Calculated properties

When ordered chalcopyrite ZnSnP2 is calculated with rVV10 (remark: without LO-TO splitting), the highest phonon wavenumber at q = 0 (without LO–TO splitting) is 335 cm-1.

When SrGeO3 (space group Pm-3m) is calculated with HSE06+D3 (remark: of the electrons alone, at long wavelengths), the refractive index n is 1.98 and the birefringence Δn is 0.000.

When BaV2O5(SeO3) (space group Pnma) is calculated with BEEF-vdW, the calculated bandgap energy is 1.8 eV. Experimentally, it has a band gap of 2.13 eV (powder, UV-vis diffuse reflectance).

When Bi2MnTe4 (space group R-3m) is calculated with HSEsol, Reuss's bound, as under hydrostatic pressure, the bulk modulus B0 is 29 GPa.